Computed values

Compound	Symmetry	observed	Functional	Result
NaMn2SbS	P4mm	-	DFT-r2SCAN	atomisation energy per atom 3.23 eV/atom; Fermi-level density of states 0.078 per eV per atom
F₂ISb	Cm	-	DFT-HSE06	computed minimum direct band gap 3.54 eV
barium cadmium selenide Ba₂CdSe₃	Pnma	volume 30.79 Å³/atom (diffraction)	DFT-r2SCAN	cell volume per atom 31.7 A^3/atom
I₂O₂Pb₂Zn	C2/m	-	DD-r²SCANH with spin-orbit coupling	computed Eg 3.21 eV
tin sulfide SnS	Cmmm	-	r²SCAN+rVV10	net magnetic moment μ 0.00 μB/atom
ruthenium osmium silicide Ru₃OsSi₄	Im3̄m	-	DFT-r2SCAN	300 K resistivity of 8-nm-wide square nanowires calculated with the r²SCAN functional 20.0 uOhm cm
Li2AlTeI3	Cm	-	r²SCAN+rVV10	maximum electromechanical coupling coefficient k_t² 1.9 %; maximum longitudinal piezoelectric coefficient d33 7.6 pC/N; maximum longitudinal piezoelectric constant e33 0.15 C/m2; maximum longitudinal piezoelectric voltage coefficient 159.8 mV m/N; hydrostatic piezoelectric coefficient dh 4.1 pC/N; max. piezoelectric shear coefficient d_shear 10.7 pC/N
Sr2Mg	I4/mmm	-	DFT-PBEsol	ωln 11.1 meV; λ × mean-squared phonon energy 37 meV²
O₃P₂S₂	I2₁3	-	r²SCAN+rVV10	net magnetic moment μ 0.00 μB/atom
barium strontium titanium oxide BaSrTiO₄	I4mm	BaSrTiO4 (phase not stated): formation enthalpy -2276.1 kJ/mol	DFT-r2SCAN	heat of formation -3.29 eV/atom
Br₂Cl₂Pb	C2/m	-	r²SCAN+rVV10	static dielectric constant κ 20.6
tantalum vanadium iron antimonide TaVFe₂Sb₂	P4̄m2	-	DFT-r2SCAN	cell volume per atom 16.8 A^3/atom